DFT results

According to DFT-PBE, Rb₃BO₃ in P6₃/m, #176 has a volume of 28 Å³/atom.
According to r²SCAN+U, scheelite-type CrYO₄ has a volume of 12 Å³/atom. Measurements on CrYO4 (I41/amd) find a volume of 13.17 Å³/atom (diffraction).
At the DFT (r2SCAN) level, ordered Hf₀.₅Zr₀.₅O₂ in Pc, #7 shows a volume of 11 Å³/atom.
At the DFT (r2SCAN) level, TiMnN₂ in I4₁/amd, #141 shows a volume of 10 Å³/atom.
At the DFT (r2SCAN) level, Ruddlesden–Popper V₃Sr₄O₁₀ shows a volume of 12 Å³/atom.
At the DFT-PBE level, Mn₂KF₆ in Fd3̄m, #227 shows a volume of 17 Å³/atom.
According to DFT (r2SCAN), AgErTe₂ in P3m1, #156 has a volume of 31 Å³/atom.
According to r²SCAN+U, monoclinic Cr₂Sr₃O₈ has a volume of 14 Å³/atom. In the lab, Cr2Sr3O8 (R-3m) shows a volume of 13.89 Å³/atom (diffraction).
At the DFT (r2SCAN) level, RuMnLa₂O₆ in P2₁/c, #14 shows a volume of 12 Å³/atom.
At the DFT (r2SCAN) level, RhCoMnZr in F4̄3m, #216 shows a volume of 15 Å³/atom.
At the DFT-PBE level, NaH in F4̄3m, #216 shows a volume of 18 Å³/atom. Measurements on NaH (Fm-3m) find a volume of 14.53 Å³/atom (diffraction).
At the r²SCAN+rVV10 level, Zr6CCl14 in Cmce shows a volume of 24 Å³/atom. In the lab, it shows a volume of 24.31 Å³/atom (diffraction).
According to hybrid DFT (HSE06), Ca₅BaO₆ in C2/m, #12 has a volume of 15 Å³/atom.
At the DFT (r2SCAN) level, Be₃Sc₆Si₈ in P6̄2m, #189 shows a volume of 16 Å³/atom.
According to DFT (r2SCAN), CrZrP in P4/nmm, #129 has a volume of 15 Å³/atom.
At the r²SCAN+rVV10 level, SnGaBa in P3m1, #156 shows a volume of 31 Å³/atom.